First-principles data

| Compound | Symmetry | Case | experimental value | Functional | Atomic volume [Å3/atom] |
|---|---|---|---|---|---|
| tetragonal ZrTaC2 | P4/mmm | - | - | DFT-PBEsol | 11.7 |
| BC8 carbon | - | - | C (Fd-3m): volume 5.67 Å³/atom (diffraction) | Tersoff (force field) | 5.4 |
| alpha-cristobalite SiO2 | P41212 | +2% uniaxial strain along [110] | unstrained SiO2 (P41212): volume 14.36 Å³/atom (301 K, diffraction) | PET-OMat-S (machine-learned potential) | 15.7 |
| LiNbO3-type magnesium metatitanate | R3c | - | MgTiO3 (R-3): volume 10.25 Å³/atom (diffraction) | PBE+U | 10.7 |
| tetragonal Hf2PbBaO6 | P4/mmm | +1.5% equibiaxial strain in (110) | - | MACE-MPA-0 (machine-learned potential) | 14.9 |
| tetragonal cadmium indium selenide (CdIn2Se4) | I-42m | at p = 4.5 GPa | - | PET-OMat-S (machine-learned potential) | 26.7 |
| hexagonal Zn3ScC2 | P6/mmm | - | - | PET-OMat-S (machine-learned potential) | 12.5 |
| Ba3Pb2 | P43212 | - | - | SevenNet-l3i5 (machine-learned potential) | 43.4 |
| hexagonal Sn2SrPbO6 | P-6m2 | - | - | DFT-PBEsol | 15.0 |
| hexagonal NbTaCN | P-6 | - | - | MACE-MPA-0 (machine-learned potential) | 11.8 |
| trigonal Mg4GeHfO8 | P3m1 | - | - | MACE-MPA-0 (machine-learned potential) | 11.9 |
| Ni4In5Ga3 | P-43m | - | - | DFT-r2SCAN | 17.8 |